Benchmark for C18H14O2S2 (P-1)

Volume. Experiment gives 10.94 Å³/atom (293 K, diffraction). Calculations give 10.56 Å³/atom with HSE06+D3, 10.22 Å³/atom with rVV10, 10.4 Å³/atom with HSE06+D3(BJ), 10.28 Å³/atom with PET-MAD-S 1.6+D3(BJ) (machine-learned potential), 9.96 Å³/atom with optB88-vdW, 10.2 Å³/atom with r2SCAN+D3(BJ), 10.32 Å³/atom with r2SCAN+D3(BJ)-ATM, 10.02 Å³/atom with CHGNet 0.3.0+D3(BJ) (machine-learned potential), 10.1 Å³/atom with r2SCAN+rVV10 and 9.799 Å³/atom with SevenNet-l3i5+D3(BJ) (machine-learned potential).